Computed values

InBiPI, free-standing 2D crystal
functional: HSE06
remark: doubtful
CBM depth below vacuum: 4.26 eV

TiSiO4 in Cmcm
functional: r²SCAN
remark: doubtful: it includes the strain energy of another functional's geometry
energy per atom referenced to the F-43m structure: 49.15 meV per atom

K<sub>2</sub>Cr<sub>2</sub>Al<sub>2</sub>O<sub>7</sub> in P-3m1
functional: r²SCAN
net magnetization: 0.00 Bohr magnetons per atom

ordered In<sub>0.4</sub>Ga<sub>0.2</sub>Al<sub>0.4</sub>As in Imm2
functional: LDA
enthalpy of formation: -0.34 eV per atom

W<sub>3</sub>TiS<sub>4</sub>Se<sub>4</sub> in P-6m2
functional: PBE+D3(BJ)
enthalpy of formation: -0.82 eV per atom

ordered Si<sub>0.375</sub>Ge<sub>0.625</sub> in Cm, biaxially strained by +1.5% in the (001) plane, cell otherwise fixed
functional: r²SCAN
elastic strain energy: 5.587 meV per atom
mean in-plane stress σ<sub>∥</sub> (positive = tensile): 2.841 GPa

Ga5AlN5P in Cm
functional: PET-OMat-S (machine-learned potential)
volume per atom: 12.9 Å3/atom

Cr<sub>2</sub>MnSb<sub>3</sub> in P-3m1
functional: PBEsol
ρ: 7.562 g/cm3
mean NN distance: 2.685 angstrom
length of lattice vector a: 3.970 angstrom
cell parameter along the c axis: 16.86 angstrom
mean distance between the antimony site and the 6 closest atoms: 2.689 angstrom

In<sub>3</sub>As<sub>2</sub>Sb in P3m1
functional: PBEsol
volume per atom: 30.3 Å3/atom

CaZnO<sub>2</sub> in R-3m, R-3m atomic arrangement with 25% mixed pairs
functional: HSE03
theoretical band-gap energy: 3.70 eV

ZrPtGe in F-43m, at 2 GPa
functional: PBEsol
volume per atom: 19.0 Å3/atom
lab value: ZrPtGe (Pnma) at ambient pressure: volume = 16.91 Å³/atom (295 K, diffraction)

ε-elemental iron
functional: PET-MAD-S 1.6 (machine-learned potential)
G<sub>VRH</sub>: 158.8 GPa
aggregate Young's modulus Y (VRH): 398.0 GPa
C11: 490.8 GPa
C12: 154.4 GPa
C13: 144.5 GPa
C33: 550.3 GPa
lab value: Fe (α, Im-3m): Young's modulus = 210 GPa (293 K); Fe (α, bcc, Im-3m): shear modulus = 84 GPa

ordered Ga<sub>1.5</sub>Al<sub>0.5</sub>O<sub>3</sub> in Cm, uniaxial [001] strain of +3%
functional: PBEsol
elastic strain energy: 6.339 meV per atom
uniaxial stress (tension positive): 6.690 GPa

Be<sub>2</sub>Zn<sub>3</sub>SeTe<sub>4</sub> in Imm2
functional: PET-MAD-S 1.6 (machine-learned potential)
frequency of the lowest Γ-point optical mode (negative values denote imaginary frequencies): 49.93 1/cm

ordered Hf<sub>0.5</sub>Ti<sub>0.5</sub>Se<sub>2</sub>, free-standing 2D crystal
functional: HSE06
CBM depth below vacuum: 5.09 eV

ordered Hf<sub>0.75</sub>Zr<sub>0.25</sub>O<sub>2</sub> in P-4m2
functional: r²SCAN
length of lattice vector a: 3.571 angstrom
cell parameter along the c axis: 10.38 angstrom
ρ: 9.471 g/cm3
mean NN distance: 2.057 angstrom

InGaO3 in R3c, +1.6% uniaxial strain along [11-20]
functional: HSE06@PBE
theoretical E<sub>g</sub> (direct): 3.307 eV
lab value: unstrained InGaO3 (β-Ga2O3 type, C2/m): band gap = 3.3 eV (approximate)

NiCuZn<sub>2</sub> in Pmmm, -1.2% (010) biaxial strain
functional: PBE
length of lattice vector a: 2.666 angstrom
b lattice parameter: 3.498 angstrom
cell parameter along the c axis: 5.369 angstrom
ρ: 8.392 g/cm3
mean NN distance: 2.566 angstrom
minimum first-shell distance around Cu: 2.597 angstrom

Pd<sub>3</sub>Nb<sub>2</sub>S<sub>8</sub> in Pbam
functional: PBE
theoretical band-gap energy: 0.67 eV

Ga<sub>3</sub>B<sub>2</sub>N<sub>5</sub> in I-4m2, +3% [001]/[110] shear strain
functional: LAK
m<sub>e</sub>*: 0.33 m0

Bi<sub>3</sub>SbTe<sub>6</sub>, free-standing 2D crystal
functional: SCAN
theoretical E<sub>g</sub> (direct): 1.108 eV

ordered W<sub>0.5</sub>Mo<sub>0.5</sub>S<sub>0.75</sub>Se<sub>1.25</sub> in P3m1, biaxially strained by +1.5% in the (0001) plane, cell otherwise fixed
functional: PBE+D3(BJ)
hole effective mass m<sub>h</sub>* harmonically averaged over directions: 0.936 m0
elastic strain energy: 6.281 meV per atom
mean in-plane stress σ<sub>∥</sub> (positive = tensile): 3.649 GPa

zirconium(IV) chloride in P2/c
functional: optB88-vdW
volume per atom: 27.1 Å3/atom
lab value: volume = 27.82 Å³/atom (diffraction)

YScIn<sub>2</sub>N<sub>4</sub> in Pmm2
functional: optB88-vdW
theoretical band-gap energy: 1.15 eV

chalcopyrite silver gallium diselenide in I-42d
functional: PBE
G<sub>VRH</sub>: 13.70 GPa
aggregate Young's modulus Y (VRH): 37.72 GPa
C11: 67.21 GPa
C12: 48.10 GPa
C13: 43.46 GPa
lab value: C11 = 80.1 GPa (inelastic neutron scattering), C12 = 51.6 GPa (inelastic neutron scattering), C13 = 52.6 GPa (inelastic neutron scattering)

Hg2MoO4 in I4/mmm
functional: PBE
volume per atom: 15.3 Å3/atom

RuCo<sub>4</sub>Si<sub>10</sub> in R-3m
functional: PET-OMat-S (machine-learned potential)
C44: 70.58 GPa
ν (Hill average): 0.325
isotropic aggregate V<sub>P</sub>: 6.941 km s⁻¹
polycrystalline shear wave velocity: 3.531 km s⁻¹
elastic-constant Debye temperature T<sub>D</sub>: 497.2 K

ordered Ga<sub>0.5</sub>Al<sub>0.25</sub>In<sub>0.25</sub>As<sub>0.75</sub>Sb<sub>0.25</sub> in Pmm2, -3% (010) biaxial strain
functional: GFN1-xTB (tight binding)
elastic strain energy: 14.95 meV per atom
mean in-plane stress σ<sub>∥</sub> (positive = tensile): -3.125 GPa

zirconium orthosilicate in P2/c
functional: PBE
theoretical E<sub>g</sub> (direct): 3.819 eV

LaNi<sub>4</sub>Cu in P-6m2, uniaxial [0001] strain of +0.5%
functional: LDA
remark: doubtful
net magnetization: 0.00 Bohr magnetons per atom

lithium manganese dioxide in P-1, biaxially strained by -4.5% in the (001) plane, cell otherwise fixed
functional: HSE06
largest local magnetic moment (spin contribution): 3.662 Bohr magnetons
lab value: LiMnO2 (Pmmn): ordered moment = 3.69 μB (for Mn, at 11 K, by neutron diffraction, on a powder)

D022 VNi<sub>3</sub>, under an applied pressure of 4.5 GPa
functional: PBEsol
DOS within ~0.2 eV of E<sub>F</sub>: 0.644 states/eV per atom
⟨v<sub>F</sub>⟩: 2.791 10⁵ m/s